Calculated properties

- cubic ZrO2 (space group Fm-3m): DFT (PBE) K0 239 GPa [lab value: ZrO2 (cubic, Fm-3m): bulk modulus 239 GPa (film, nanostructure, nanocrystalline, 5-10 nm grains, stabilizer-free, derived from indentation, nanoindentation)]
- hafnium nitride (HfN) (space group P6₃/mmc, hexagonal): PET-MAD-S 1.6 (machine-learned potential) average volume per atom 11.5 Å³ per atom [lab value: HfN (Fm-3m): volume 11.53 Å³/atom (diffraction)]
- NbMo₃S₈ (space group Pmm2, orthorhombic), +4.5% uniaxial strain along [001]: DFT-LDA density of electronic states g(E) within roughly 0.4 eV on either side of the Fermi level 0.233 states/eV per atom
- Rb3Cl2Br (space group P-6m2): PET-MAD-S 1.6 (machine-learned potential) E_form -2.16 eV/atom